DFT results

When In₄BP₃Sb₂ (Cm) is calculated with DFT-PBEsol, the calculated bandgap energy is 0.0 eV.
We ran DFT-PBE on Nb₂Zr₂HfN₅ (R3m) (-0.8% biaxial strain in the (0001) plane) and found that its atomic volume is 11 A^3/atom.
When CrKO₂ (C2/m) (+1% biaxial strain in the (100) plane) is calculated with DFT-PBEsol, the maximum first-shell bond length around oxygen is 2.029 Å and the out-of-plane strain ε⊥ for the (100) orientation is -0.867 %.
When Nb₂LiNaS₆ (R32) is calculated with vdW-DF-C09, the calculated bandgap energy is 0.0 eV.
When MoSSe (P-3m1) is calculated with r2SCAN+rVV10, the atomic volume is 20 A^3/atom.
Measurements on Pt3V (I4/mmm) find a formation enthalpy of -110 kJ/mol (direct synthesis calorimetry at 1473 K). When L12 Pt₃V is calculated with DFT (LDA), the formation energy from the elements is -0.4 eV/atom.
We ran PBE+D3(BJ) on alpha-Ge₃N₄ and found that its calculated direct band gap is 2.047 eV.
When unstrained BN (phase not stated) is measured, the band gap is 6.4 eV (300 K, indirect). When w-BN (P6₃mc) (+0.5% uniaxial strain along [0001]) is calculated with DFT-PBEsol, the calculated bandgap energy is 4.9 eV.